Computed values

rev-vdW-DF2 run on AlB2-type TaB2 [P6/mmm], (11-20) surface, 6.2 Å film finished: work function = 5.15 eV [experiment: TaB2 (P6/mmm): work function 4.09 eV (298 K)]
DFT-r2SCAN run on B6Nd(110) surface [Pm-3m], 5.8 Å thick film finished: work function = 5.09 eV [experiment: work function 3.16 eV (single crystal, (110) face, 295 K, photoemission)]
DFT-PBE run on Co, (0001) film, about 12 Å thick, with Ir for the outermost Co finished: work function = 5.41 eV
DFT-PBE run on AlAsMn2(100) surface [P21], 4.7 Å thick film finished: work function = 4.31 eV